PBEsol gives the (11-20) Mg₃STe₂ surface (P-3m1, trigonal) (6.0 Å thick film) an IP of 4.49 eV.

HSE06 gives a free-standing 2D crystal of Bi₂SeTe₂ (R3m, rhombohedral) (number of layers: 1) (remark: doubtful) an IP of 6.25 eV.

HSE06 predicts that the (11-20) Mg₅S₄Se surface (R3m, rhombohedral) (8.1 Å thick film) has an IP of 6.95 eV.

PBE gives the (100) cristobalite-type AlPO₄ surface (I-4, tetragonal) (7.6 Å thick film) an IP of 8.38 eV.

rVV10 predicts that a sheet of PbO (P4/nmm) (2 layers) has an IP of 4.48 eV.

Experimentally, Sn3N4 (Fd-3m) has an ionisation energy of 5.9 eV (film). PBE predicts that the (0001) beta-Sn₃N₄ surface (6.9 Å thick film) has an IP of 5.16 eV.

HSE06 predicts that the (100) AlGa₂Sb₃ surface (Imm2, orthorhombic) (8.7 Å thick film) has an IP of 5.03 eV.

r2SCAN gives a free-standing 2D crystal of Sb₈Te₇S₅ (remark: doubtful) an IP of 5.25 eV.

r2SCAN+D3(BJ) gives the (110) InN surface (F-43m, cubic) (5.3 Å thick film) an IP of 5.32 eV.

revPBE gives a (001)-oriented film of ScN (approximately 11 Å thick, with In on the outermost Sc sites) an IP of 3.83 eV.

r2SCAN gives the (11-20) CuCaP surface (P6₃/mmc, hexagonal) (6.1 Å thick film) an IP of 4.25 eV.

PBEsol+D3(BJ) gives the (11-20) surface of AlBN2 (R3m) (8.5 Å film) an IP of 5.07 eV.